Calculated properties

Te (P3_121), (0001) surface, thickness t = 10.0 Å
functional: HSEsol
theoretical band gap: 0.00 eV
experimental value: bulk Te (P3121): band gap 0.33 eV (298 K)

BaCd2P2 (C2/m)
functional: r2SCANh
theoretical band gap: 1.70 eV
experimental value: BaCd2P2 (P-3m1): band gap 1.46 eV (powder, photoluminescence)

marcasite-type OsP2, (010) surface, thickness t = 8.8 Å
functional: DFT (r2SCAN)
theoretical band gap: 0.27 eV
experimental value: bulk OsP2 (C18, Pnnm): band gap 1.2 eV

ordered PbSnI3.5Br0.5, two-dimensional crystal
functional: DFT-PBEsol
theoretical band gap: 2.03 eV

wurtzite GaP (P63mc)
functional: PBE0@PBE
theoretical band gap: 2.83 eV
experimental value: GaP (wurtzite, P63mc): band gap 2.13 eV (nanostructure, 4 K)

Sb2Te3 (R-3m)
functional: PBEsol+D3(BJ)
theoretical band gap: 0.00 eV
experimental value: band gap 0.3 eV (tetradymite, 298 K)

L12 Au3Ag, (111) surface, thickness t = 7.0 Å
functional: AM05
theoretical band gap: 0.00 eV

GeSb2SeTe3 (R3m)
functional: rev-vdW-DF2
theoretical band gap: 0.25 eV

GaAlO3 (R-3), (0001) surface, thickness t = 8.9 Å
functional: HSE06@PBE
theoretical band gap: 5.24 eV
experimental value: GaAlO3 (alloy, R-3c): band gap 6.45 eV (film, XPS energy-loss onset)

ordered CdS0.5Te0.375Se0.125 (P3m1)
functional: HSE06@PBE
theoretical band gap: 0.85 eV

SnGeSb2Te5 (Cm), (010) surface, thickness t = 6.2 Å
functional: hybrid DFT (HSE06)
theoretical band gap: 1.15 eV

NbWGe2Si2 (Amm2), (010) surface, thickness t = 4.7 Å
functional: DFT-PBEsol
theoretical band gap: 0.00 eV

ordered LiTa0.5Nb0.5O3 (R3)
functional: PBE0@PBE
theoretical band gap: 6.13 eV

ordered In0.5Al0.5P0.5Sb0.5 (Pmm2)
functional: HSEsol
remark: doubtful: the step to a band edge, which was taken from another method's bands, may not hold here
theoretical band gap: 0.00 eV

MoSTe (Cm)
functional: DFT (LDA)
theoretical band gap: 0.63 eV

ordered PbS0.8Se0.2 (I4/mmm), (100) surface, thickness t = 4.2 Å
functional: hybrid DFT (HSE06)
theoretical band gap: 2.33 eV

ordered Sc0.8Al0.2N (I4/mmm), (110) surface, thickness t = 4.4 Å
functional: DFT (r2SCAN)
theoretical band gap: 1.17 eV

PtPd5Si3 (Amm2), (010) surface, thickness t = 22.4 Å
functional: PW91
theoretical band gap: 0.00 eV

In, (001) film, about 12 Å thick, with Ti for the outermost In
functional: DFT-PBEsol
theoretical band gap: 0.00 eV

Zr2AlC MAX phase (P6_3/mmc)
functional: DFT (LDA)
theoretical band gap: 0.00 eV

2H-ZnS, (11-20) surface, thickness t = 3.8 Å
functional: HSE06@PBE
theoretical band gap: 4.23 eV
experimental value: bulk ZnS (2H, P63mc): band gap 3.91 eV (2 K, gap at Gamma)

1T-HfSe2, two-dimensional crystal, 2-layer slab
functional: DFT (LDA)
theoretical band gap: 0.36 eV
experimental value: HfSe2 (P-3m1): band gap 1.13 eV (n-type)

Nb (Im-3m), (001) surface, thickness t = 21.5 Å
functional: revPBE
theoretical band gap: 0.00 eV
experimental value: bulk Nb (Im-3m): band gap 0 eV (a metal, no gap)

Pd (Fm-3m), (111) surface, thickness t = 11.2 Å
functional: PW91
theoretical band gap: 0.00 eV
experimental value: bulk Pd (Fm-3m): band gap 0 eV (a metal, no gap)